Simulation summary

ScInAlN3 (P21); HSEsol; calculated band gap 3.46 eV
C2 Ge5 Sn1 (P3m1); vdW-DF; energy of formation 0.57 eV/atom
As1 Be1 Li1 (P6$_3$/mmc), at the lattice parameters of LiBeSb; GW (G0W0@PBE); calculated band gap 2.03 eV
Au1 Gd1 Sn1 (F-43m); MACE-MPA-0 (machine-learned potential); bulk modulus 87 GPa
Y2InGaO6 (P-6m2), +2% biaxial strain in the (0001) plane; PBEsol; lattice constant a 3.662 Å; lattice constant c 11.54 Å; density 5.681 g/cm³; mean distance to the nearest neighbour 2.064 Å; shortest distance from Ga to its first shell of neighbours 1.837 Å; longest distance from Ga to its first shell of neighbours 2.114 Å
Hg1 Mg2 Te4 Zn1 (R3m); LDA; calculated smallest direct gap 0.805 eV
wurtzite BP; PBE; static permittivity 9.2; vs observed: BP (zincblende, F-43m): static permittivity = 11 (300 K)
Ca1 H4 Rb2 (I4/mmm), biaxially strained by -2% in the (110) plane; HSE06@PBE; calculated smallest direct gap 4.471 eV
CuAlO2 (P3m1); SevenNet-0 (machine-learned potential); bulk modulus 117 GPa; vs observed: CuAlO2 (R-3m): bulk modulus = 200 GPa (high-pressure X-ray diffraction)
Bi1 Ga1 In2 P2 (P3m1), biaxially strained by -0.5% in the (0001) plane; SevenNet-l3i5 (machine-learned potential); energy relative to the unstrained cell 0.399 meV/atom; mean in-plane stress, positive in tension -0.452 GPa
Ag2 Al1 Co1 (Fm-3m); PBE; largest spin moment on one atom 1.377 μB
CaFe2PAs (I4mm), -3% uniaxial strain along [100]; PBEsol; lattice constant c 10.14 Å; density 5.782 g/cm³; mean distance to the nearest neighbour 2.362 Å; shortest distance from P to its first shell of neighbours 2.156 Å; longest distance from P to its first shell of neighbours 2.186 Å; mean transverse strain 1.077 %
K2LiSb (Cmcm); PET-OMAD-S (machine-learned potential); lowest optical phonon at the zone centre (negative if imaginary) 58.29 cm⁻¹
C1 Ge1 Sn1 (P3m1); PBEsol; volume 20.3 Å³/atom
Ba1 O6 Sr1 Zr2 (P4/mmm); PET-OMat-S (machine-learned potential); volume 14.9 Å³/atom
Au1 Mg3 (P-6m2); PBEsol; energy of formation -0.21 eV/atom
Ni1 Pt1 S2 (P-3m1); MACE-MPA-0 (machine-learned potential) (remark: without LO-TO splitting); top optical phonon 232 cm-1
Co2 Ni1 Si6 (P-3m1), biaxially strained by -1.5% in the (0001) plane; r2SCAN; calculated band gap 0.00 eV
F6 Ge1 K1 Na1 (F-43m), -1.5% biaxial (001) strain at constant perpendicular cell length; PBE (remark: without LO-TO splitting); top optical phonon 615 cm-1
Ga3AlN4 (Pm), -1% biaxial strain in the (001) plane; PBE; longest distance from Al to its first shell of neighbours 1.908 Å; strain normal to the (001) plane 0.607 %
Na2CoGaO4 (C2/m), +2.4% uniaxial strain along [010]; PET-OMat-S+D3(BJ) (machine-learned potential); volume 10.0 Å³/atom
Sc2La (Fd-3m); PBE; energy of formation 0.27 eV/atom
antifluorite Na$_2$O; GW (G0W0@LDA); calculated smallest direct gap 4.068 eV
Mo1 S8 Sn1 W2 (P3m1), under uniaxial strain of -3% in the [11-20] direction, other dimensions fixed; r2SCAN+D3(BJ); calculated band gap 0.00 eV